Computed values

crystal; space group; system; theory; remark; result; experiment
rocksalt YN; Fm3̄m; +1.5% strain applied along the [001] axis; HISS; -; mean atomic volume 14.6 Å3/atom; unstrained YN (Fm-3m): volume = 14.50 Å³/atom (diffraction)
SnO2; Pbca; +1.5% biaxial strain in the (001) plane; PBEsol; -; wavenumber of the lowest-lying optical phonon at the Brillouin zone centre (negative if imaginary) 64.05 cm⁻¹; -
AuAl; P4/nmm; -; HSE06; -; electronic density of states near the Fermi level (within about 0.4 eV) 0.232 states/eV per atom; -
ordered Hg₀.₂₅Cd₀.₇₅Te; Amm2; lattice parameters set to HgZn₃Te₄ values; LDA+SOC; -; calculated VBM–CBM gap 0.21 eV; Hg0.25Cd0.75Te (alloy, F-43m): optical gap = 1.03 eV (film, electrodeposited, annealed at 300 C, optical absorption)
beta-Ta₂N; -; -; HSE06; -; electronic density of states near the Fermi level (within about 0.2 eV) 0.245 states/eV per atom; -
TaNi₂Cu; I4/mmm; -; r2SCAN; -; "phonon-limited in-plane resistivity ρ_ab at 300 K 33.91 μΩ-cm; phonon-limited resistivity along the c axis at 300 K 54.64 μΩ-cm; λ_e-ph 0.328; electron mean free path at 300 K 11.87 nm"; -
Ga₃Al₃P₂As₄; P3m1; -; PET-MAD-S 1.6 (machine-learned potential); -; mean atomic volume 22.0 Å3/atom; -
Ca₂LaAlN; P4/mmm; -; r2SCAN; -; "electronic density of states near the Fermi level (within about 0.2 eV) 0.934 states/eV per atom; intraband plasma frequency ω_p (isotropic average) 3.000 eV; ħω_p,ab 2.938 eV; unscreened plasma frequency along c 3.120 eV; direction-averaged ρλ 18.02 10⁻¹⁶ Ω m²; basal-plane ρλ 20.83 10⁻¹⁶ Ω m²"; -
GaAl₂BP₄; R3m; -; HSE06; -; mean atomic volume 18.3 Å3/atom; -
HBr phase III; Cmc2₁; under an applied pressure of 0.5 GPa; evGW0@r2SCAN; -; calculated VBM–CBM gap 8.20 eV; -
Na₂ThP₂; P3̄m1; -; LDA (VWN); doubtful; harmonic mean of the directional hole effective masses 1.111 m_e; -
Pb₄Ir₂Pt₂C₃N; Fmmm; -; SG4; -; formation enthalpy 0.75 eV/atom; -
Sr₂OsRuFe₂Si₄; C222; -; HSE06; not the ground state; "electronic density of states near the Fermi level (within about 0.2 eV) 0.272 states/eV per atom; spin polarization around the Fermi energy 15.53 %; highest spin magnetic moment among all atomic sites 2.939 μ_B"; -
TeS2; R-3m; +3.6% uniaxial strain along [11-20]; r2SCAN+D3(BJ); without LO-TO splitting; maximum zone-center phonon frequency (no LO-TO splitting) 285 cm⁻¹; -
ordered KTa₀.₅Nb₀.₅O₃; Imm2; ε_biax = +1% in the (010) plane; PBEsol; -; "total energy per atom referenced to zero strain 2.070 meV per atom; mean biaxial stress (tension positive) 2.542 GPa"; -
Fe₅Ni; P4/mmm; +3% strain applied along the [001] axis; r2SCAN; not the ground state; total magnetic moment per atom 2.41 μ_B/atom; -
Co4Ni; I4/m; -; PBEsol; -; bulk modulus B_0 240 GPa; -
Ga₂AlAsP₄; Amm2; -; HSE06; -; calculated VBM–CBM gap 0.00 eV; -
HfSnGe2O8; I-4; -; BEEF-vdW; -; CBM effective mass 0.27 m_e; -
Y₂InN; R3̄m; -; SevenNet-l3i5 (machine-learned potential); -; "Hill-averaged shear modulus G_H 35.29 GPa; Young's modulus E in the Hill approximation 93.69 GPa; elastic constant C11 126.1 GPa; elastic constant C12 61.51 GPa; elastic constant C13 70.37 GPa; elastic constant C33 167.1 GPa"; -
Be5STe4; R3m; +2% biaxial strain in the (10-10) plane; r2SCAN; without LO-TO splitting; maximum zone-center phonon frequency (no LO-TO splitting) 561 cm⁻¹; -
tetragonal BaMoO₄; -; ε_biax = +0.75% in the (001) plane; r2SCAN; -; mean atomic volume 16.9 Å3/atom; unstrained BaMoO4 (I41/a): volume = 16.67 Å³/atom (298 K, diffraction)
RbVOBrCl₃; P1; -; r2SCAN; doubtful; "ε_∞ (isotropic average) 3.434; isotropically averaged refractive index n(λ → ∞) 1.853"; -
ordered Ti₀.₂Hf₀.₈; R3̄m; -; r2SCAN; doubtful; mean atomic volume 21.6 Å3/atom; -